{"compound": "LiCdHgGaTe₄", "space_group": "I4̄, #82", "method": "r²SCAN", "volume per atom [Å³ per atom]": 32.7}
{"compound": "MgFe6Ge6", "space_group": "P6/mmm", "method": "r²SCAN", "remark": "doubtful", "volume per atom [Å³ per atom]": 13.9, "lab value": "volume = 13.76 Å³/atom (diffraction)"}
{"compound": "Mn₂FePtNi₄", "space_group": "P1̄, #2", "method": "MACE-MPA-0 (machine-learned potential)", "volume per atom [Å³ per atom]": 12.3}
{"compound": "Cu₂HgGeS₃Se", "space_group": "Cm, #8", "method": "r²SCAN", "volume per atom [Å³ per atom]": 20.7}
{"compound": "La₃Sc₃As₂S", "space_group": "Cm, #8", "method": "SevenNet-l3i5 (machine-learned potential)", "volume per atom [Å³ per atom]": 25.3}
{"compound": "WMoSSe3", "space_group": "P21/m", "method": "rev-vdW-DF2", "volume per atom [Å³ per atom]": 20.0}
{"compound": "Sr₆Se₂Te₃S", "space_group": "Cm, #8", "method": "PET-OMAD-S (machine-learned potential)", "volume per atom [Å³ per atom]": 32.2}
{"compound": "ordered Ga₀.₆Al₀.₄P₀.₂Sb₀.₈", "space_group": "R3m, #160", "method": "r²SCAN", "volume per atom [Å³ per atom]": 27.4}
{"compound": "Al₂B₂PAs₃", "space_group": "P1, #1", "method": "PET-MAD-S 1.6 (machine-learned potential)", "volume per atom [Å³ per atom]": 17.6}
{"compound": "LaY₅Ni₄Au₄", "space_group": "P1, #1", "method": "MACE-MPA-0 (machine-learned potential)", "volume per atom [Å³ per atom]": 22.0}
{"compound": "NiMn6Pd", "space_group": "Pmm2", "method": "PBEsol", "remark": "doubtful", "volume per atom [Å³ per atom]": 11.0}
{"compound": "Hf4TiW", "space_group": "Amm2", "method": "PBEsol", "volume per atom [Å³ per atom]": 19.7}
{"compound": "Ta₃Ru₄Al", "space_group": "P4/mmm, #123", "method": "r²SCAN", "volume per atom [Å³ per atom]": 15.2}
{"compound": "Mn₄RhCo₃", "space_group": "I4/mmm, #139", "method": "PET-OMat-S (machine-learned potential)", "volume per atom [Å³ per atom]": 12.2}
{"compound": "YPd2ZnGa2", "space_group": "P-3m1", "method": "PBEsol", "volume per atom [Å³ per atom]": 17.1}
{"compound": "KTlCl₄", "space_group": "I4₁/a, #88", "method": "HSE06", "volume per atom [Å³ per atom]": 32.2, "lab value": "volume = 30.33 Å³/atom (diffraction)"}